Computed values

Within GFN1-xTB (tight binding), Si₃C [P3m1] (under 20 GPa) is found to have a volume per atom of 12.9 Å³/atom.
Within rigid-ion Morse (force field), ordered Sn₀.₅Ge₀.₅O₂ [P2₁2₁2] is found to have a volume per atom of 10.6 Å³/atom.
LaY₃TeSe₃At₄ [Cm] was studied in r2SCAN+D3(BJ), where its volume per atom equals 37.4 Å³/atom.
Within SevenNet-l3i5 (machine-learned potential), BaAu₂BP [I4mm] (remark: doubtful: it relaxed to a cell whose proportions differ from the given one's by over 8%) is found to have a volume per atom of 22.4 Å³/atom.
Within PBEsol, IrSbP [P2₁/c] is found to have a volume per atom of 18.4 Å³/atom.
cubic SrF2 [Fm-3m] was studied in r2SCAN, where its volume per atom equals 16.2 Å³/atom. Measurements on it find a volume of 15.54 Å³/atom (diffraction).
Within LDA, W2IrNi [Pmmm] is found to have a volume per atom of 13.7 Å³/atom.
Within PBEsol+D3, wurtzite AlN [P63mc] is found to have a volume per atom of 10.4 Å³/atom. Experimentally, it has a volume of 10.43 Å³/atom (diffraction).
Within PET-OMat-S (machine-learned potential), Co₅NiPt₃ [P31m] is found to have a volume per atom of 12.8 Å³/atom.
Within optB86b-vdW, ordered Mg₀.₇₅Zn₀.₂₅Se [R3̄m] is found to have a volume per atom of 20.1 Å³/atom.
Within MS-B86bl, ZrAuRh [I4mm] is found to have a volume per atom of 17.4 Å³/atom.
Li₂CdSnBr₆ [R3] was studied in PBEsol, where its volume per atom equals 26.7 Å³/atom.
Within MACE-MPA-0 (machine-learned potential), tetragonal palladium monoxide (uniaxially strained by +1% along [001]) is found to have a volume per atom of 13.0 Å³/atom. In experiments on unstrained PdO (P42/mmc), the volume is 12.23 Å³/atom (diffraction).
Within HSE06, TaCuGe [P6₃/mmc] is found to have a volume per atom of 14.7 Å³/atom.
Ti₃S₂Se₄ [P3m1] (ε_biax = -1% in the (0001) plane) was studied in optB88-vdW, where its volume per atom equals 21.4 Å³/atom.
Mg₅ZnO₆ [P6̄m2] was studied in PET-OMAD-S (machine-learned potential), where its volume per atom equals 11.1 Å³/atom.
Within HSE06+D3(BJ), Rh₃P₃I₅F [P31m] is found to have a volume per atom of 23.0 Å³/atom.
FeAl [Pm-3m] was studied in LDA, where its volume per atom equals 11.2 Å³/atom. Experiment gives FeAl (Pm-3m) a volume of 12.32 Å³/atom (diffraction).
Within PBEsol, Ti₂NiH₂ [I4/mmm] is found to have a volume per atom of 9.4 Å³/atom.
Hg3Be5S5Se3 [P3m1] was studied in PET-MAD-S 1.6 (machine-learned potential), where its volume per atom equals 19.3 Å³/atom.
Lu₂PbI₂ [R3̄m] was studied in r2SCAN+D3(BJ), where its volume per atom equals 33.8 Å³/atom.
Te (tellurium) [P3₁21] (under 1.5 GPa) was studied in LDA, where its volume per atom equals 30.1 Å³/atom. In the lab, Te (P3221) at ambient pressure shows a volume of 33.77 Å³/atom (diffraction).
CoIn₂ [I4/mcm] was studied in N12, where its volume per atom equals 18.0 Å³/atom. In the lab, CoIn2 (Fddd) shows a volume of 18.46 Å³/atom (diffraction).
Within r2SCAN, Cu2CdSiS2Se2 [Fmm2] (at 0.5 GPa) is found to have a volume per atom of 20.5 Å³/atom.